Calculated properties

NbIr3 in P63/mmc, hexagonal | HSE06 (remark: without LO-TO splitting) | highest phonon wavenumber at q = 0 (without LO–TO splitting): 221 cm⁻¹
Ca3Se2Te in P-3m1, trigonal | PET-OMat-S+D3(BJ) (machine-learned potential) | Voigt–Reuss–Hill shear modulus: 31.85 GPa | isotropic Young's modulus in the Voigt–Reuss–Hill (VRH) scheme: 78.34 GPa | C11: 87.95 GPa | C12: 24.89 GPa | C13: 32.32 GPa | C33: 79.66 GPa
In2S3 in C2/m | r²SCAN | mean atomic volume: 23.2 Å3/atom; vs expt.: In2S3 (R-3c): volume 21.83 Å³/atom (diffraction)
N2S3O in Cc, at 8 GPa | PBEsol+D3 | calculated lowest direct band-gap energy E_dir: 1.661 eV
ordered Cd0.75Zn0.25Te in P-4m2, tetragonal | PET-OMAD-S (machine-learned potential) | Voigt–Reuss–Hill shear modulus: 15.62 GPa | isotropic Young's modulus in the Voigt–Reuss–Hill (VRH) scheme: 41.67 GPa | C11: 66.12 GPa | C12: 22.88 GPa | C13: 36.23 GPa | C33: 54.25 GPa
trigonal barium disilicide | PBEsol | softest optical mode frequency at q = 0 (negative if unstable): 144.3 cm⁻¹
CeCuGe in P63/mmc, hexagonal | AM05+SOC | net magnetic moment μ: 0.28 μB/atom; vs expt.: saturation moment per atom 0.4 μB (powder, 4.2 K, magnetization to 35 T extrapolated to zero field)
SrAgZn2Ga in Imm2, orthorhombic, fixed SrMgZn2Ga cell | SOGGA11 | D(E) averaged from about 0.2 eV below to about 0.2 eV above EF: 0.581 states/eV per atom
MgCO3 in P321, +1% uniaxial strain along [0001] | B1WC | calculated lowest direct band-gap energy E_dir: 6.896 eV
Hf3S3Se2Te in R3 | optB88-vdW | softest optical mode frequency at q = 0 (negative if unstable): 60.31 cm⁻¹
K2SrSnTe4 in I-42m, -0.75% uniaxial strain along [100] | LDA | mean atomic volume: 33.1 Å3/atom
zinc-blende SiGe in F-43m | r²SCAN | mean atomic volume: 21.3 Å3/atom
TaRhAuMn in I-4m2, tetragonal, fixed TaRhNiMn cell | r²SCAN | D(E) averaged from about 0.4 eV below to about 0.4 eV above EF: 0.514 states/eV per atom | highest Γ-point phonon frequency of the simulation cell: 274.6 cm⁻¹ | maximum spin magnetic moment on a single atom: 3.457 μB
Hf2TiTe6 in P-3m1, trigonal, (0001) biaxial strain, ε = -1% | rVV10 | softest optical mode frequency at q = 0 (negative if unstable): 19.05 cm⁻¹
Sr2H4Se3S in Cm | r²SCAN+D3(BJ) | reciprocal of the direction-averaged inverse hole effective mass: 0.770 m₀ | highest Γ-point phonon frequency of the simulation cell: 2671 cm⁻¹ | mixing energy relative to SrH2S2 and SrH2Se2 in the P-3m1 structure: 1.257 meV/atom
Ba3S2Te in P-3m1, trigonal | r²SCANh | calculated energy gap: 2.30 eV
Al2GaN3 in R3, rhombohedral | r²SCAN | calculated lowest direct band-gap energy E_dir: 3.927 eV; vs expt.: Al2GaN3 (alloy, P63mc): band gap 4.87 eV (film, optical transmittance and reflectance)
ordered NaLiCdSe1.5S0.5 in C2, monoclinic | r²SCAN+D3(BJ) | reciprocal of the direction-averaged inverse hole effective mass: 0.478 m₀
ordered In0.75Al0.25P0.75Sb0.25 in R3m, rhombohedral | HSE06 | ΔHf: -0.29 eV/atom
V3CN2 in Amm2, orthorhombic | r²SCAN | electron-phonon coupling constant λ: 0.309 | electronic mean free path at T = 300 K: 7.488 nm
InGa2B2As5 in R3m, rhombohedral | r²SCAN | density ρ: 5.364 g/cm^3 | average nearest-neighbor distance ⟨dNN⟩: 2.251 Å | unit cell dimension a: 3.821 Å | c lattice constant: 47.79 Å | average distance from the As site to its first coordination shell: 2.302 Å
ordered LiMg0.5Cd0.5Sb in P-4m2, tetragonal | PBEsol (remark: doubtful) | one-third of the trace of the high-frequency dielectric tensor: 12.19 | n∞ (orientational average): 3.492
CuInC4N4 in P-43m, cubic | PBEsol | static k value: 3.4
B4NP2As in Cm, monoclinic | PBEsol | Voigt–Reuss–Hill shear modulus: 146.1 GPa | isotropic Young's modulus in the Voigt–Reuss–Hill (VRH) scheme: 346.9 GPa | Poisson's ratio (Voigt–Reuss–Hill average): 0.187 | empirical-model Hv: 22.06 GPa | polycrystalline longitudinal sound velocity: 9.920 km s⁻¹